AlInS4Zn (R3m, #160) was studied in hybrid DFT (HSE06), where its computed Eg (direct) equals 2.372 eV.

the (100) delta-Cl2Zn surface (thickness t = 9.6 Å) was studied in PBE0@PBE, where its computed Eg (direct) equals 5.547 eV.

Within DFT-LDA, the (100) ordered CdS0.5Se0.5 surface (Pmn21, #31) (thickness t = 4.2 Å) is found to have a computed Eg (direct) of 2.146 eV.

Within HSE06@PBE, a sheet of WMoO6 (Pmc21) (2 layers) is found to have a computed Eg (direct) of 3.196 eV.

Within DFT-LDA, Sn3S2Se4 (Cm) is found to have a computed Eg (direct) of 0.564 eV.

Within DFT-LDA, the (110) AsLi3 surface (Fm-3m, #225) (thickness t = 19.5 Å) is found to have a computed Eg (direct) of 1.159 eV.

Within DFT (r2SCAN), a 2D form of BiSb5Se3Te6 (Cm, #8) (2L) is found to have a computed Eg (direct) of 0.656 eV.

The (11-20) surface of CdHg2Se3 (P3m1) (8.7 Å film) was studied in hybrid DFT (HSE06), where its computed Eg (direct) equals 1.554 eV.

Ga2Te3 (Cc, #9) was studied in PBE+D3, where its computed Eg (direct) equals 0.677 eV.

the (11-20) ordered In0.5Al0.5Sb surface (P3m1, #156) (thickness t = 8.9 Å) was studied in HSE06@PBE, where its computed Eg (direct) equals 1.848 eV.

θ-Al2O3 was studied in HSE06@PBE, where its computed Eg (direct) equals 6.892 eV. In the lab, Al2O3 (sapphire, R-3c) shows a band gap of 9.0 eV.

the (11-20) ordered Si0.5Ge0.25Sn0.25 surface (P3m1, #156) (film thickness: 4.1 Å, termination: H) was studied in DFT (PBE), where its computed Eg (direct) equals 3.014 eV.

the (001) Ruddlesden-Popper Ba2O4Sn surface (I4/mmm, #139) (thickness t = 19.8 Å) was studied in PW91, where its computed Eg (direct) equals 2.671 eV.

Within LDA (VWN), LuOF (R-3m) is found to have a computed Eg (direct) of 4.915 eV.

Within DFT (PBEsol), the (100) MgO3Si surface (C2/m, #12) (thickness t = 20.7 Å) is found to have a computed Eg (direct) of 3.353 eV. When bulk MgO3Si (enstatite, Pbca) is measured, the band gap is 8.8 eV (300 K, normal-incidence specular reflectance).

Within HSE06@PBE, a 2D form of MoSSe (P-3m1, #164) (5L) is found to have a computed Eg (direct) of 2.226 eV.

the (100) t-HfO2 surface (thickness t = 5.4 Å) was studied in DFT (PBE), where its computed Eg (direct) equals 2.612 eV. Experiment gives bulk HfO2 (monoclinic, P21/c) a smallest direct gap of 5.61 eV (powder, 300 K, diffuse reflectance).

Within PBE+D3(BJ), MoSeTe (P63mc, #186) is found to have a computed Eg (direct) of 1.300 eV.

MgZnNF (P-6m2) was studied in HSEsol, where its computed Eg (direct) equals 0.998 eV.

Within hybrid DFT (HSE06), a 2D form of GeSb2Se2Te2 (R3m, #160) (layer count 1) is found to have a computed Eg (direct) of 0.500 eV.

Within DFT (PBE), the (11-20) LaO3Y surface (P-3m1, #164) (thickness t = 7.5 Å) is found to have a computed Eg (direct) of 2.810 eV.

Within PBE+D3, the (111) surface of antifluorite K2Se (Fm-3m) (12.9 Å film) is found to have a computed Eg (direct) of 2.230 eV.

the (11-20) Ge2SeSnTe2 surface (P3m1, #156) (thickness t = 8.5 Å) was studied in rSCAN, where its computed Eg (direct) equals 0.990 eV.

vacancy-ordered double perovskite Rb2TeCl6 (Fm-3m) was studied in DFT (PBE), where its computed Eg (direct) equals 2.811 eV.